With PBE, we obtain for baddeleyite-type hafnium oxide a mass density of 9.85 g cm⁻³ and an atomization energy per atom of 7.68 eV per atom. When it is measured, the density is 10.108 g/cm³ (monoclinic, baddeleyite type, 298 K, X-ray density) and the cohesive energy is 7.6959 eV per atom (monoclinic, 0 K).
Calculations on Ca4Nb2O9 in P3 with HSE06 yield a calculated smallest valence-to-conduction band separation at the same k-point of 5.10 eV.
Calculations on Tl3ScF6 in P21/c with r2SCAN yield a mass density of 6.71 g cm⁻³, a ΔE vs. competing phases of 0 meV per atom and an atomization energy per atom of 4.42 eV per atom.
Calculations on sodium iridate in Immm with r2SCAN yield an enthalpy of formation of -1.26 eV per atom.
Calculations on B in Cmce with PBE yield an atomic volume of 6.4 Å³/atom. In experiments on B (R-3m), the volume is 7.87 Å³/atom (diffraction).
Calculations on Li5TiN3 in Imm2 with r2SCAN yield a mass density of 2.44 g cm⁻³, a ΔE vs. competing phases of -94 meV per atom and an atomization energy per atom of 3.98 eV per atom. Measurements on Li5TiN3 (cubic, Ia-3) find a density of 2.3 g/cm³.
Calculations on C6P2O5 in C2 with r2SCAN yield a mass density of 2.15 g cm⁻³, a ΔE vs. competing phases of 64 meV per atom and an atomization energy per atom of 6.20 eV per atom.
With PBE+U, we obtain for LiVCl3 in P6322 an enthalpy of formation of -1.72 eV per atom.
With r2SCAN, we obtain for gadolinium sesquisulfide in Pnma a calculated energy band gap of 0.93 eV. When Gd2S3 (phase not stated) is measured, the band gap is 2.55 eV.
Calculations on FeMo2O4 in I41/amd with r2SCAN+U yield an atomic volume of 12.2 Å³/atom.
With r2SCAN+U, we obtain for KTl3CrF5 in R32 an atomic volume of 23.7 Å³/atom.
Calculations on FeCrF6 in Imma with r2SCAN+U yield a calculated smallest valence-to-conduction band separation at the same k-point of 2.62 eV.
With r2SCAN, we obtain for HfFeB3 in Cmcm an enthalpy of formation of -0.65 eV per atom.
Calculations on RhZr2Se6 in R-3 with r2SCAN yield an atomic volume of 25.0 Å³/atom.
Calculations on CsLuO2 in I-42d with r2SCAN+rVV10 yield an enthalpy of formation of -2.90 eV per atom.
Calculations on ferric chloride in Cm with r2SCAN yield a net magnetic moment μ of 0.00 μB per atom.